DFT results

1. Ruddlesden–Popper Sr4Ti3O10: r²SCAN+D3(BJ) εs 210.2; vs experiment: static permittivity = 76 (ceramic, microwave frequency)
2. RbK2H2F (I4/mmm), -0.75% biaxial strain in the (001) plane: DFT-r2SCAN εs 6.8
3. MgIn2S4 (I-42m): DFT-r2SCAN εs 8.2
4. HfTi3Rh4As4 (P-43m): DFT-PBEsol (remark: doubtful) εs 25.5
5. NaLiSO4 (I-4): DFT-PBEsol εs 4.6
6. SiO2 (C2221), +1.2% shear strain between [100] and [010]: DFT-PBEsol εs 4.0; vs experiment: unstrained SiO2 (amorphous): static permittivity = 3.78 (298 K)
7. KScO2 (P63/mmc), on the lattice of KLuO2: DFT-r2SCAN εs 31.1
8. Sc2Se3 (P21/m): DFT-PBEsol (remark: doubtful) εs 19.9
9. ordered AlP0.2Sb0.8 (I-4): DFT-PBEsol εs 13.0
10. RbK4AuP2 (R-3m): DFT-PBEsol εs 15.1
11. CaMgTl2BrCl5 (P1), at 3 GPa: DFT-r2SCAN εs 12.2
12. LuTaN2O (Pmc21): DFT-r2SCAN εs 35.3
13. SrLi2GeS2Se2 (C2), -2% biaxial strain in the (001) plane: DFT-PBEsol εs 10.4
14. LiAgAl2Se4 (I-42m), +5.4% shear strain between [110] and [001]: DFT-r2SCAN εs 7.7
15. Ba3B2Ti3O12 (P-62m), +1.6% biaxial strain in the (0001) plane: DFT-PBEsol εs 150.7
16. Ba2In2O5 (I-42m): r²SCAN+D4 εs 15.8
17. BaAg2HfSeS3 (P1): DFT-r2SCAN εs 13.4
18. BaTaNO2 (P4mm): DFT-PBEsol (remark: doubtful) εs 47.4; vs experiment: BaTaNO2 (alloy, Pm-3m): static permittivity = 220 (film, low-frequency dielectric measurement)
19. Mg4Si3GeN8 (P1): DFT-PBEsol εs 8.9
20. MgLu2GeO6 (R3), +2.4% biaxial strain in the (0001) plane: DFT-PBEsol εs 15.7
21. Li2CdSiSe2Te2 (Fmm2): r²SCAN+D3(BJ) εs 8.7
22. Cs2Bi2O5 (P1), -1.5% uniaxial strain along [100]: DFT-r2SCAN (remark: doubtful: this method may have relaxed the cell to another structure than the given one) εs 10.2
23. MgZn2Te3 (Cmc21): DFT-PBEsol εs 10.0
24. AuBiO2 (C2/m): DFT-PBEsol εs 25.8